Task: estimate the DFT-r2SCAN result for MoWPbSrO8 in I-4 (same cell size and shape as BaSrWMoO8).
Answer: lowest zone-center optical phonon frequency (negative if imaginary) 38.56 cm^-1

Q: What does DFT-PBEsol give for CdP2 in Pna21?
A: The lowest zone-center optical phonon frequency (negative if imaginary) is 56.19 cm^-1, the ε∞ (isotropic average) is 10.03 and the direction-averaged n(0) is 3.167.
Measurements on CdP2 (P43212) find a refractive index of 3.422 (single crystal, at 632.8 nm, in the basal plane, 293 K). Measurements on CdP2 (tetragonal) find an electronic permittivity of 8.1 (single crystal, in the basal plane, 300 K, infrared reflectivity oscillator fit).

Task: estimate the DFT-r2SCAN result for TiO2(H).
Answer: lowest zone-center optical phonon frequency (negative if imaginary) 93.74 cm^-1

Task: estimate the DFT-PBEsol result for Hf2NSe in P6_3/mmc.
Answer: lowest zone-center optical phonon frequency (negative if imaginary) 70.67 cm^-1, ρph(300 K) in the ab plane 23.77 μΩ cm, 300 K lattice-scattering resistivity along c 35.03 μΩ cm, electron-phonon coupling parameter 0.635 and electron mean free path (EMFP) at 300 K 4.752 nm

Q: What does MACE-MPA-0 (machine-learned potential) give for La2PdCuGe2 in P-6m2 (at 1.5 GPa)?
A: The lowest zone-center optical phonon frequency (negative if imaginary) is 36.68 cm^-1.

Task: estimate the DFT-r2SCAN result for Ag2ZnSiTe4 in I-4.
Answer: lowest zone-center optical phonon frequency (negative if imaginary) 28.00 cm^-1

Q: What does MACE-MPA-0 (machine-learned potential) give for Pt2HfB2 in I4/mmm?
A: The lowest zone-center optical phonon frequency (negative if imaginary) is 36.60 cm^-1.

Q: What does DFT-PBEsol give for Cu2ZnSnS4 in I-4 (-3% uniaxial strain along [001])?
A: The lowest zone-center optical phonon frequency (negative if imaginary) is 74.34 cm^-1.